First-principles data

BaV2O6·H2O (P212121) was studied in rev-vdW-DF2, where its ΔHf equals -2.34 eV atom⁻¹.
Within r2SCAN+rVV10, SrB6 (strontium boride) (Pm-3m) is found to have a ΔHf of -0.53 eV atom⁻¹. In experiments on SrB6 (Pm-3m), the formation enthalpy is -50.4 kcal/mol (298 K).
Ag2MoO4 (silver molybdenum oxide) (Fd-3m) was studied in vdW-DF2, where its ΔHf equals -1.50 eV atom⁻¹. Experimentally, it has a formation enthalpy of -840.9 kJ/mol.
Ba2GdInSe5 (Cmc21) was studied in PBE, where its ΔHf equals -1.65 eV atom⁻¹.